- tetragonal zircon BiO₄V, arsenic incorporated on the bismuth sublattice, 1 out of 6: HSE06 hybrid DFT (remark: doubtful: it includes the strain energy of another functional's geometry) substitution energy E_sub 1.26 eV
- Al5P4As (Cm), (010) surface, 5.8 Å film: DFT (PBEsol) γ_surf 1.01 J/m2
- Mg₂Ni₃Sc₃ (P6₃/mcm, no. 193): r2SCAN+rVV10 DOS near EF (about ±0.4 eV) 0.754 states/eV per atom
- MoW2Pt12 (I4/m): PET-MAD-S 1.6 (machine-learned potential) V/N 15.2 Å^3/atom
- HgIn₄SeTe₂ (P2/m, no. 10), gallium incorporated on the mercury sublattice, 1 out of 4: DFT-LDA substitution energy E_sub 0.36 eV
- Ge₃Sc₄ (I4̄3d, no. 220): r2SCAN meta-GGA formation enthalpy -0.95 eV per atom
- Ni₄Si₁₂TiZr (C2/m, no. 12): SevenNet-l3i5 (machine-learned potential) (remark: doubtful: it relaxed to a cell whose proportions differ from the given one's by over 8%) Hill shear modulus 36.31 GPa, aggregate Young's modulus Y (VRH) 100.4 GPa, largest normal-mode wavenumber at the simulation cell's Brillouin-zone center 471.2 cm^-1, ΔE_mix vs. Immm TiNi₂Si₆ and Immm ZrNi₂Si₆ 1.809 meV atom⁻¹, Hill-averaged Poisson ratio 0.382, longitudinal acoustic velocity (polycrystalline average) 6.493 km/s
- SiZnZr₂ (Amm2, no. 38), (010) slab, thickness t = 9.5 Å: r2SCAN+D3(BJ) γ_surf 2.53 J/m2
- BaS₃Sn (Pnma, no. 62), (001) slab, thickness t = 21.8 Å: r2SCAN+D3(BJ) calculated minimum direct energy gap 1.210 eV
- ZrSnSSe3 (Pm): MS0 direction-averaged hole mass mh (harmonic mean) 0.417 m_0
- Sn4SbP2 (R-3m), In substituting for Sn (6-fold site), 1 in 16: rev-vdW-DF2 (remark: doubtful: it includes the strain energy of another functional's geometry) substitution energy E_sub -0.06 eV
- Al₈Ir₂V (Immm, no. 71), (001) slab, thickness t = 5.5 Å: r2SCAN+SOC electron work function 4.54 eV
- F₄GeMg (P1, no. 1), 2D sheet, 2-layer-thick film: HSE06 hybrid DFT E_vac − E_CBM 1.57 eV
- CoLaSi₃ (I4mm, no. 107): DFT (PBEsol) DOS near EF (about ±0.4 eV) 0.369 states/eV per atom
- Al₃B₂Fe₄ (P4/mmm, no. 123), tin incorporated on the aluminum sublattice (next to 2 Al, 4 B and 8 Fe), 1 out of 12: r2SCAN meta-GGA substitution energy E_sub 3.62 eV
- OSeU (P4/nmm, no. 129): r2SCAN meta-GGA (remark: doubtful) calculated band gap 0.00 eV
- BeCs₄P₂ (R3̄m, no. 166), (101̄0) slab, thickness t = 8.6 Å: HSE06 hybrid DFT γ_surf 0.27 J/m2
- Sb₂SeTe₂ (P2₁/m, no. 11): B1WC calculated widest gap in the density of states around EF 0.804 eV, calculated energy gap between occupied and unoccupied states 0.804 eV [expt.: Sb2SeTe2 (alloy, R-3m): band gap 0.38 eV (4.2 K, infrared transmission)]
- HfZrBiSb, (11-20) film, about 10 Å thick, with Sn for the outermost Bi: HSE06 hybrid DFT DOS near EF (about ±0.2 eV) 0.490 states/eV per atom
- GeS₄Se₄Sn₃, 2D sheet: SCAN+rVV10 IP 6.27 eV
- AlBi₂Ga (R3m, no. 160), (112̄0) slab, thickness t = 11.2 Å: HSE06 hybrid DFT calculated band gap 0.56 eV
- stannite-type CoCu₂GeS₄, zinc incorporated on the copper sublattice, 1 out of 8: PBEsol+DMFT (remark: not the ground state) largest long-lived d-shell local moment in the paramagnetic state 2.779 μ_B, largest unscreened (instantaneous) d-shell local moment 2.836 μ_B
- NbW5Mo2 (I4/mmm), Sc substituting for Nb, 1 in 4: optPBE-vdW (remark: doubtful: it includes the strain energy of another functional's geometry) substitution energy E_sub 0.65 eV
- Pd₃Pt₂Y (R3̄m, no. 166), (0001) slab, thickness t = 14.0 Å: HSE06 hybrid DFT calculated band gap 0.00 eV
- Sc3PdAl3Si2 (P31m), As substituting for Si, 1 in 6: r2SCAN-L substitution energy E_sub -0.27 eV
- CaMg₂Pd₉ (P4/mmm, no. 123), platinum incorporated on the palladium sublattice (site 3 of 4), 1 out of 18: DFT (PBEsol) substitution energy E_sub -0.19 eV
- BiNbO4 (P-1), Si substituting for O (site 6 of 8), 1 in 16: r2SCANh calculated widest gap in the density of states around EF 1.559 eV, calculated energy gap between occupied and unoccupied states 1.559 eV [expt.: BiNbO4 (P-1): optical gap 3.36 eV (at an unstated temperature, by diffuse reflectance, on a polycrystal)]
- Te₂Zr (P6₃mc, no. 186), yttrium incorporated on the zirconium sublattice, 25% Y doping: rVV10 DOS near EF (about ±0.4 eV) 0.408 states/eV per atom
- In4Al4Se3S5 (Pm): DFT-LDA (remark: doubtful: it includes the strain energy of another functional's geometry) formation enthalpy -0.79 eV per atom
- Mg₄Sr₅Zn (P4/mmm, no. 123), (101) slab, thickness t = 11.9 Å: DFT (PBEsol) γ_surf 0.62 J/m2
- Ge₃Sn (I4̄2d, no. 122), (110) slab, 4.2 Å layer with hydrogen surface passivation: DFT (PBEsol) E_vac − E_CBM 3.27 eV
- TiV₃ (Fm3̄m, no. 225), neutral antisite vanadium on the titanium sublattice, 32-atom simulation cell, V-rich chemical potentials: DFT (PBEsol) energy of formation -0.04 eV